Computed values

* Ba9In3O2 [P-3m1]: r2SCAN+rVV10 (remark: the magnetic order is undecided) largest local moment 0.17 μB, saturation magnetic polarisation J_s 0.01 T, magnitude of the spin polarisation P at the Fermi energy 40 %
* GdHfRh2 [P4/mmm]: DFT (r2SCAN) (remark: the magnetic order is undecided) largest local moment 7.13 μB, saturation magnetic polarisation J_s 1.13 T, magnitude of the spin polarisation P at the Fermi energy 22 %, energy by which FM order is favored over the best competing order 4 meV per magnetic atom
* UFeGa5 [P4/mmm]: DFT (r2SCAN) largest local moment 2.26 μB, saturation magnetic polarisation J_s 0.00 T, magnitude of the spin polarisation P at the Fermi energy 0.00 %, energy by which FM order is favored over the best competing order -214 meV per magnetic atom
* Fe4CoSiB2 [I4/mcm]: DFT (r2SCAN) largest local moment 2.27 μB, saturation magnetic polarisation J_s 1.52 T, magnitude of the spin polarisation P at the Fermi energy 54 %, energy by which FM order is favored over the best competing order 17 meV per magnetic atom; vs experimental value: Fe4CoSiB2 (alloy, tetragonal Cr5B3 type, I4/mcm): saturation moment per atom = 0.905 μB (5 K, SQUID magnetometry)